Simulation summary

compound & space group & case & observed & method & remark & result \\
\hline
tetragonal Ba$_{2}$Mn$_{3}$As$_{2}$O$_{2}$ & I$\bar{4}$m2 & - & - & HSE06 & - & largest spin moment on one atom 3.976 μB \\
TaPbSe2 & P-6m2 & (11-20) surface, 7.0 Å film & - & PBE & - & mean distance to the nearest neighbour 2.663 Å; distance between the film's outermost nuclei 5.477 Å; shortest distance between two atoms 2.462 Å \\
orthorhombic TaNbAsP & Imm2 & (010) face, film 5.1 angstroms in thickness & - & PBE & - & work function 4.53 eV \\
hexagonal MoVS$_{4}$ (molybdenum vanadium sulfide) & P$\bar{6}$m2 & neutral vanadium-on-Mo antisite defect, 24-atom simulation cell, with respect to the elemental phases & - & PBE & doubtful: it includes the strain energy of another functional's geometry & formation energy 0.11 eV \\
trigonal Al$_{6}$P$_{5}$N & P31m & - & - & r²SCAN & - & lattice constant a 6.454 Å; lattice constant c 6.098 Å \\
rhombohedral Zn$_{6}$S$_{4}$TeSe & R3 & - & - & PBEsol & - & energy of mixing from Zn3S2Se and Zn3S2Te in the R3 structure 1.608 meV/atom \\
Cd8S5Se3 & P3m1 & I substituting for S (site 3 of 5), 1 in 15 & - & r2SCAN+D4 & doubtful: it includes the strain energy of another functional's geometry & substitution energy 1.32 eV \\
corundum-type indium oxide & - & (0001) face, film 4.9 angstroms in thickness & In2O3 (Ia-3): ionisation energy 8.15 eV & HSE06@PBE & - & ionization energy 6.82 eV \\
tetragonal zirconia & P4$_{2}$/nmc & (100) face, film 7.2 angstroms in thickness & - & PBEsol & - & ionization energy 5.91 eV \\
rhombohedral BiAsSeTe$_{2}$ & R3m & two-dimensional (2D) nanosheet, number of layers: 2 & - & HSE06@PBE & doubtful & ionization energy 5.04 eV \\
monoclinic SnGe$_{2}$O$_{6}$ & C2/c & (001) face, film 5.3 angstroms in thickness & - & rigid-ion Morse (force field) & - & surface energy 1.72 J/m2 \\
rhombohedral PdPtTe$_{2}$ (palladium platinum telluride) & R3m & Bi dopant on a Te site (next to 3 Pd), on 1 of 14 sublattice sites & - & PBE+D3(BJ) & - & lattice constant a 3.989 Å; lattice constant c 19.41 Å; mean distance from the doped site to its 3 nearest neighbours 2.699 Å; change in volume per atom 0.374 % \\
tetragonal intermetallic Mo$_{2}$Ga$_{5}$ & P4/mbm & (100) face, film 4.6 angstroms in thickness & - & PET-MAD-S 1.6 (machine-learned potential) & - & surface energy 1.66 J/m2 \\
tetragonal LuScO$_{2}$Br$_{2}$ & P4mm & two-dimensional (2D) nanosheet, number of layers: 2 & - & optB88-vdW & doubtful & electron affinity 4.97 eV \\
InN & F-43m & (110) surface, 10.7 Å film & - & PBE & - & mean distance to the nearest neighbour 2.147 Å; distance between the film's outermost nuclei 9.037 Å; shortest distance between two atoms 2.087 Å \\
bcc chromium & - & - & volume 11.99 Å³/atom (diffraction) & ADP (force field) & - & volume 11.9 Å³/atom \\
GaAl3PAs3 & R3m & (11-20) surface, 6.0 Å film & - & PBE & - & surface energy 0.75 J/m2 \\
tetragonal VNbO$_{4}$ (vanadium niobium oxide) & P$\bar{4}$2$_{1}$m & (100) face, film 9.4 angstroms in thickness & - & RPBE & - & density of states within about 0.2 eV of the Fermi level 0.399 states/eV per atom; spin polarisation near the Fermi level 99.99 %; largest spin moment on one atom 1.887 μB \\
Ta$_{4}$NbC$_{5}$ (tantalum niobium carbide) & - & (100) surface slab, thickness ≈ 9 Å, indexed as {211} in the underlying cubic cell, W substituted for the outermost Ta & - & PBE & - & density of states within about 0.2 eV of the Fermi level 0.415 states/eV per atom \\
Ga3PSb2 & Imm2 & (100) surface, 4.2 Å film & - & r²SCAN & - & calculated smallest direct gap 1.738 eV \\
rocksalt zirconium nitride & - & B dopant on a N site, dopant: B, 25% & - & PBEsol & - & density of states within about 0.4 eV of the Fermi level 0.294 states/eV per atom \\
trigonal Hf$_{4}$Zr$_{3}$TiS$_{16}$ (hafnium zirconium titanium sulfide) & P$\bar{3}$m1 & - & - & MACE-MPA-0+D3(BJ) (machine-learned potential) & - & volume 21.5 Å³/atom \\
monoclinic Zn$_{2}$SeS & P2 & - & - & r²SCAN & - & highest zone-centre vibration of the computed cell 322.0 cm⁻¹ \\
tetragonal CuSnO$_{2}$ (copper tin oxide) & P4mm & two-dimensional (2D) nanosheet, number of layers: 3 & - & PBEsol & doubtful & work function 4.90 eV \\